MgMnRh2 (Fm-3m, no. 225) was studied in r2SCAN, where its K0 equals 152 GPa.
NbVMo (Imma, no. 74) was studied in r2SCAN, where its bare plasma frequency ωpl equals 4.34 eV, its Fermi-surface rms average of vF equals 5.02 ×10⁵ m/s, its ρλ equals 14.0 ×10⁻¹⁶ Ω m², its ωp,min equals 4.09 eV, its maximum Drude plasma frequency equals 4.74 eV and its product of resistivity and electron mean free path along the most favourable axis equals 12.4 ×10⁻¹⁶ Ω m².
Ru2Rh (C2/m) was studied in r2SCAN, where its main component Vzz of the EFG tensor at Rh equals -0.76 ×10²¹ V/m² and its EFG asymmetry (Rh) equals 0.44.
ZnInCl3 (P1, no. 1) was studied in r2SCAN+rVV10, where its formation enthalpy equals -1.2 eV per atom.
Within r2SCAN, Co2FeGe (P4/mmm, no. 123) is found to have a CIELAB lightness L* of 81, a CIELAB red-green coordinate a* of -2, a b* value of 4 and a C* value in CIELAB color space of 5.
SrGa4Sn2 (C2/c, no. 15) was studied in r2SCAN, where its volume-normalized absorption cross section of a small nanosphere in water (400–700 nm) equals 9.5 μm²/μm³ and its volume-normalized absorption cross section of a small nanosphere in water (700–1350 nm) equals 2.7 μm²/μm³.
Ba2OIF (Cmme) was studied in r2SCAN with spin–orbit coupling, where its spin splitting of the valence band equals 0.00 meV, its spin-splitting parameter α of the valence band equals 0.00 eV Å, its energy separation of the spin-split conduction bands equals 0.00 meV and its CB spin-splitting coefficient α equals 0.00 eV Å.
Within r2SCAN, molybdenum diphosphide (MoP2) (Cmc2_1, no. 36) is found to have an elastic shear modulus of 135 GPa, a Young's modulus of 325 GPa, a transverse contraction ratio of 0.20, a ρ of 5.92 g cm⁻³, a bulk modulus (K) of 181 GPa and an A^U of 0.13. As measured, it has a bulk modulus of 238 GPa (equation-of-state fit to compression data).
C13H11N3O5 (P2_1, no. 4) was studied in r2SCAN+rVV10 shifted to the HSE06 gap, where its long-wavelength limit of the optical refractive index n∞ equals 1.77, its ε∞ equals 3.14, its real part of the complex refractive index at 589 nm equals 1.82, its birefringence in the long-wavelength limit equals 0.413, its Δn(589 nm) equals 0.466 and its νd equals 20.
Within r2SCAN+rVV10, AlH2Cl3 (Cmcm) is found to have an electron effective mass of 0.86 m_0.
Within r2SCAN+rVV10, C10H18N2NiO8 (P2_1/c, no. 14) is found to have a volume per atom of 9 Å^3/atom.
Within r2SCAN, Ru2ZrIn (Fm-3m, no. 225) is found to have a wavelength at the reflectance minimum of 510 nm and a dip reflectivity R_dip of 38 %.